DFT results

At the r²SCAN level, a random alloy of Ga1.875Y0.125Se3 (Cc) shows a ΔEf of -0.76 eV atom⁻¹.
According to HSE06, W on In's site next to interstitial H in InGaZnO4 (P2/m) (an ordered alloy) (remark: W_In–H_i(+4) may not be converged) has a (+4/+3) defect level above the top of the valence band of 1.74 eV and a (+4/+3) defect level below the bottom of the conduction band of 1.24 eV.
At the HSE06 level, the spinel Mg2SiO4(111) surface (half a layer of Mg termination above 4 O, from the bulk band edges) shows an electron affinity of -1.69 eV.
At the r²SCAN with HSE06 band edges level, a vacancy on the Al sublattice in kappa-Al2O3 (4a site (0.18, 0.35, 0.2), most favorable growth conditions for the defect) shows a formation energy (EF = Eg/2) of 0.40 eV.
In experiments on MnNb3O6 (Immm), the volume is 11.77 Å³/atom (298 K, diffraction). At the r²SCAN level, MnNb3O6 (C2/m) shows a volume of 11.8 Å^3/atom.
According to r²SCAN+rVV10, the As–Ge antisite pair in GeAs2 (Pbam) (charge: 0) has an energy cost of swapping two nearby atoms of 0.67 eV.
According to r²SCAN with HSE06 band edges, substitutional C on the O site in Na2Te2O5 (C2/c) (Wyckoff site 8f, x = 0.15, y = 0.5, z = 0.25, optimal growth conditions for forming this defect) (remark: further charges may be stable) has a formation energy (EF = Eg/2) of 4.08 eV.
According to DD-RSH-CAM, F on O's site in Sr3GeO (Pnma) has a (+1/0) defect level above the top of the valence band of 0.66 eV and a (+1/0) defect level below the bottom of the conduction band of 0.00 eV.
At the r²SCAN on a learned potential's paths level, P vacancy diffusion in PdP2 (C2/c) (path: the easiest) shows a migration barrier of 0.93 eV.
At the r²SCAN+U level, the (100) surface of MnTiF6 (Fm-3m) (ending in F over MnTiF4) shows a vertical relaxation of surface fluorine (negative towards the centre of the slab) of 0.02 Å.
At the HSE06 level, the (10-1) surface of V2P4S13 (P-1) (ending in 7 S over 2 S, from the bulk band edges) shows a valence band maximum below the vacuum level of 6.69 eV.
At the r²SCAN level, the FeV2Se4(20-1) surface (Cm) (Se termination above Se and Fe, from the bulk band edges) shows an electron affinity of 5.35 eV.
According to r²SCAN, the Er–K antisite pair in alpha-KErW2O8 (charge: 0) has an energy cost of swapping two nearby atoms of 3.66 eV.
According to r²SCAN with HSE06 band edges, substitutional Mn on the Mg site in AgMg2GaS4 (I-42m) (remark: Its formation energy is below zero at every Fermi level, so either the crystal takes up this defect in bulk, or a competing phase that would limit it isn't listed) has a number of unpaired electrons in the +1 charge state of 4 and a number of unpaired electrons in the 0 charge state of 5.
According to r²SCAN+U, the CaCrF6(01-12) surface (R-3) (F termination above 2 F, from the bulk band edges) has an electron affinity of 7.43 eV.
According to RPA+ on HSE06's orbitals, migration of the Mo interstitial in tetragonal SrTiO3 (6+ charge state) (remark: In r2SCAN a form with the displaced host atom further from the guest, or the host further rearranged, lies up to 0.1 eV below the lowest compact form; this method missed its lab check) has an activation energy for 3D migration of 3.27 eV.